Formula; Symmetry; System; experiment; Method; Remark; ΔHf [eV atom⁻¹]
IrCoGe2; P21; -; -; PBE; doubtful: it includes the strain energy of another functional's geometry; -0.1
ordered Ga0.5Al0.5As0.25Sb0.75; Pm; -; -; MACE-MPA-0 (machine-learned potential); -; -0.2
Sr2BiTaO6; R-3; -; -; PBEsol; -; -2.6
CoPt2NiSi4; Pm; -; -; PBEsol; doubtful: it includes the strain energy of another functional's geometry; -0.7
Al3NPAs; P3m1; -; -; revTPSS; doubtful: it includes the strain energy of another functional's geometry; -0.5
Sr2ZrNbO6; P4/mmm; started as P4/mmm; -; AM05; -; -3.2
CdCu3S3Se; Amm2; -; -; PBE; -; -0.2
RuVCN; P63mc; -; -; PBEsol; -; -0.2
Ge3N4; I-43d; -; Ge3N4 (phase not stated): formation enthalpy -61.9 kJ/mol (298 K); LDA; doubtful: it includes the strain energy of another functional's geometry; -0.3
AlBNSb; P-6m2; -; -; r2SCAN+D3(BJ)-ATM; doubtful: it relaxed to a cell whose proportions differ from the given one's by over 8%; 0.2
hexagonal antiperovskite LiBa3N; -; -; -; MS2; doubtful: it includes the strain energy of another functional's geometry; -0.3
ordered W0.125Mo0.875; P2/m; -; -; MACE-MPA-0 (machine-learned potential); -; 0.0
BeHg2SiC2; P-6m2; -; -; LDA; doubtful: it includes the strain energy of another functional's geometry; 0.7
Pd4Au3Ag2In3; P-3m1; -; -; MS2; doubtful: it includes the strain energy of another functional's geometry; -0.3
MgSiSb2O8; Amm2; -; -; TPSS; doubtful: it includes the strain energy of another functional's geometry; -1.6
ZrW2HfSi4; Pm; -; -; SevenNet-l3i5 (machine-learned potential); doubtful: it relaxed to a cell whose proportions differ from the given one's by over 8%; -0.4
InGaS2; P-6m2; -; -; PBE+D4; -; -0.7
HfTiSe4; P-4m2; -; -; PBEsol; -; -0.9
TaNb2N3; C2/m; -; -; PBEsol; -; -1.3
CuSbSe2; R3m; -; CuSbSe2 (Pnma): formation enthalpy -98.49 kJ/mol (powder, 298 K, EMF); PET-OMAD-S (machine-learned potential); -; 0.0
ZnGeN2 (zinc germanium nitride); P-6m2; -; -; PBE+D3(BJ); -; 0.7
Ag2Au3Cl4Br; R3m; -; -; PBE; -; -0.1
β-NaFeO2-type magnesium silicon nitride; -; -; -; revPBE; -; -1.0
Ti7NiSi8; Pm; -; -; PBEsol; -; -0.7
Cs2Rb3Fe3O6; I-42d; -; -; PBE+U; -; -1.6
TaNbMoP3; P3m1; -; -; PET-MAD-S 1.6 (machine-learned potential); -; -0.9
InSn; P63/mmc; -; -; revPBE; doubtful: it includes the strain energy of another functional's geometry; 0.1
NaMoSO; R3m; -; -; PW91; doubtful: it includes the strain energy of another functional's geometry; -1.2
quadruple perovskite SrCu3Ru4O12; -; -; -; SevenNet-l3i5 (machine-learned potential); -; -1.0
Hf2TiO6; P-3m1; -; -; SevenNet-0+D3(BJ) (machine-learned potential); -; -3.4
CoNiB2; P4/mmm; -; -; AM05; -; -0.1
ordered Mg0.5Zn0.5ZrO3; Cm; -; -; r2SCAN; -; -3.1